First-principles data

- tetragonal Pt2ZnGa2(100) surface (space group P4/mbm, no. 127), 13.9 Å slab: optPBE-vdW density of states within about 0.2 eV of the Fermi energy 0.374 states/eV per atom
- orthorhombic LaYTe2O2 (space group Aea2, no. 41): r2SCAN+rVV10 (remark: doubtful: it includes the strain energy of another functional's geometry) heat of formation -2.59 eV atom⁻¹
- MnPt2Se6, substitutional P on the Se site (next to 1 Mn and 2 Pt) in a sheet, sublattice concentration 1/18: HISS (remark: doubtful) electron affinity χ 5.31 eV
- Y2Pd2Au (space group P4/mbm), (100) surface, 3.7 Å film: N12-SX calculated bandgap 0.00 eV
- monoclinic Mn2Fe2Co (space group Cm, no. 8): GGA-PBEsol magnetization M 0.79 μB per atom
- cubic TmS (space group Fm-3m, no. 225): r²SCAN atomic volume 21.3 Å3/atom
- NaLi2Rh3S6 (space group R-3): SOGGA B_0 76 GPa
- orthorhombic TiV6Mo5(010) surface (space group Cmmm, no. 65), 12.9 Å slab: r2SCAN+SOC calculated bandgap 0.00 eV
- GaBi2 (space group I4/mmm), (100) surface, 9.3 Å film: HSE E_vac − E_F 4.13 eV
- ScZrPSe (space group R3m), (11-20) surface, 9.2 Å film: HISS E_vac − E_F 3.37 eV
- TlAsF6 (space group R-3), (11-20) surface, 11.3 Å film: r²SCAN surface formation energy 0.11 J/m2
- Fe2Ni9Cu (space group P4/mmm): GGA-PBEsol lattice constant a 3.488 Å, c-axis length 10.44 Å
- trigonal In3AlN3P (space group P3m1, no. 156), substitutional C on the N site (next to 1 Al), sublattice concentration 1/12: HISS density of states within about 0.4 eV of the Fermi energy 0.050 states/eV per atom
- monoclinic Fe2CoPdNi2(100) surface (space group C2/m, no. 12), 15.1 Å slab: r²SCAN E_vac − E_F 4.17 eV
- tetragonal BaPtGa3 (space group I4mm, no. 107), neutral vacancy on the Pt sublattice, 25-atom supercell, elemental reference states: optB88-vdW (remark: doubtful: it includes the strain energy of another functional's geometry) ΔE_f 2.32 eV
- tetragonal HfScNi2Al10 (space group I4/mmm, no. 139): r²SCAN (remark: doubtful) HfNiAl5–ScNiAl5 mixing energy (P4/mmm endmembers as reference) -0.660 meV/atom
- MgCuP (space group F-43m), (110) surface, 6.1 Å film: N12-SX calculated E_g (direct) 0.957 eV
- tetragonal RbMgBi (space group P4/nmm, no. 129): WC harmonic mean of the directional hole effective masses 0.404 m_0
- Rh3CoGa4 (space group P4/mmm), (110) surface, 6.3 Å film: GGA-PBEsol magnetization M 0.03 μB per atom
- Ba6Pt2Au (space group P-31m): HSE03 density of states within about 0.4 eV of the Fermi energy 0.622 states/eV per atom
- tetragonal Ru2Al3 (space group I4/mmm, no. 139), substitutional Li on the Ru site, sublattice concentration 1/18: HSE (remark: doubtful: it includes the strain energy of another functional's geometry) substitutional energy 1.77 eV
- Nb3CN2 (space group P21), (110) surface, 8.8 Å film: r²SCAN mean nearest-neighbor separation 2.108 Å, vertical distance between the film's topmost and bottommost nuclei 8.126 Å, closest atom–atom distance 1.987 Å
- BaAu2GaGe (space group Cmme): WC density of states within about 0.4 eV of the Fermi energy 0.490 states/eV per atom
- tetragonal HgTe (space group P42/mnm, no. 136): HSE calculated bandgap 0.00 eV; vs experimental value: HgTe (F-43m): band gap 0 eV (a semimetal, at an unstated temperature)
- orthorhombic Zr2CoNiPd2Ge3 (space group Amm2, no. 38): HSE calculated bandgap 0.00 eV
- In2Al2P3As (space group Fmm2), neutral As-on-In antisite, 32-atom cell, from the pure elements: r2SCAN+SOC (remark: doubtful: it includes the strain energy of another functional's geometry) ΔE_f 2.25 eV
- orthorhombic CaNi2P4 (space group Fddd, no. 70): WC density of states within about 0.4 eV of the Fermi energy 0.386 states/eV per atom
- Ge-III, Pb substitutional (site 1 of 2), sublattice concentration 1/48: vdW-DF2 (remark: doubtful: it includes the strain energy of another functional's geometry) substitutional energy 0.84 eV
- monoclinic BaN6(010) surface (space group P21/m, no. 11), 10.8 Å slab: LAK electron affinity χ 1.16 eV
- tetragonal SrIr2GaSn (space group P4/nmm, no. 129), neutral C interstitial, 30-atom supercell, elemental reference states: GGA-PBEsol ΔE_f 1.98 eV
- karrooite (MgTi2O5) (space group Cmcm): r²SCAN lattice constant a 3.729 Å, unit-cell edge length b 9.724 Å, c-axis length 10.02 Å; vs experimental value: a = 3.745, b = 9.749, c = 9.991 Å (powder XRD, on the paper's own axes)
- monoclinic Au6ZnGa (space group C2/m, no. 12), neutral vacancy on the Au sublattice (next to 8 Au, 2 Ga and 2 Zn), 32-atom simulation cell: HSEsol (remark: doubtful) density of states within about 0.4 eV of the Fermi energy 0.225 states/eV per atom